Computed values

rhombohedral Ag3Au (R-3m) was studied in PET-OMat-S (machine-learned potential), where its formation energy per atom equals -0.03 eV per atom. AlGa3O6 (Cm) was studied in TPSS, where its m_e* equals 0.27 m_e. Within GGA-PBEsol, hexagonal scandium nitride (P63mc) (lattice fixed to that of GaN) is found to have a total (electronic + ionic) dielectric constant of 11.2. As measured, ScN (Fm-3m) has a static permittivity of 29.5 (film, spectroscopic ellipsometry). Co3NiSi8 (I4/mmm) (+2.25% biaxial strain in the (001) plane) was studied in LDA (VWN), where its density of states within about 0.4 eV of the Fermi energy equals 0.275 states/eV per atom. Within PET-OMAD-S (machine-learned potential), trigonal AsIn3NP (P3m1) is found to have a polycrystalline shear modulus in the Voigt-Reuss-Hill approximation of 27.48 GPa, an aggregate Young's modulus Y (VRH) of 73.06 GPa, an elastic stiffness constant C11 of 108.5 GPa, an elastic stiffness constant C12 of 49.71 GPa, an elastic stiffness constant C13 of 47.71 GPa and an elastic stiffness constant C33 of 139.4 GPa. FePtNi6 (Fm-3m) (+1% biaxial strain in the (111) plane) was studied in GGA-PBE, where its density of states within about 0.2 eV of the Fermi energy equals 1.200 states/eV per atom, its spin polarization P close to the Fermi level equals -70.58 %, its maximum local spin moment equals 3.092 Bohr magnetons, its total energy per atom referenced to zero strain equals 2.910 meV per atom and its mean in-plane normal stress in the tension-positive convention equals 3.886 GPa. InTe (Fm-3m) was studied in GGA-PBE, where its formation energy per atom equals -0.30 eV per atom. Experiment gives InTe (I4/mcm) a formation enthalpy of -17.2 kcal/mol (298 K). Within GGA-PBEsol, Ge3Si3N8 (R-3m) is found to have a m_e* of 0.36 m_e. Within GGA-PBEsol, tetragonal HfO6Pb2Ru (I4mm) (remark: doubtful) is found to have a maximum local spin moment of 1.357 Bohr magnetons. Sr2HfPbO6 (C2/m) was studied in MACE-MPA-0 (machine-learned potential), where its polycrystalline shear modulus in the Voigt-Reuss-Hill approximation equals 66.50 GPa, its aggregate Young's modulus Y (VRH) equals 172.6 GPa, its isotropic Poisson ratio (VRH) equals 0.298, its isotropic aggregate V_P equals 5.549 km/s, its speed of sound (shear waves, polycrystal) equals 2.977 km/s and its Debye temperature from elastic constants equals 405.5 K. hexagonal molybdenum mononitride (P63mc) was studied in GGA-PBEsol, where its density of states within about 0.2 eV of the Fermi energy equals 0.633 states/eV per atom, its polycrystalline shear modulus in the Voigt-Reuss-Hill approximation equals 58.35 GPa, its aggregate Young's modulus Y (VRH) equals 163.7 GPa, its elastic stiffness constant C11 equals 320.2 GPa, its elastic stiffness constant C12 equals 201.9 GPa and its elastic stiffness constant C13 equals 253.8 GPa. tetragonal GeO4Si (I-4) (lattice fixed to that of SnSiO4) was studied in GLLB-SC (remark: doubtful), where its hole effective mass m_h* harmonically averaged over directions equals 3.747 m_e.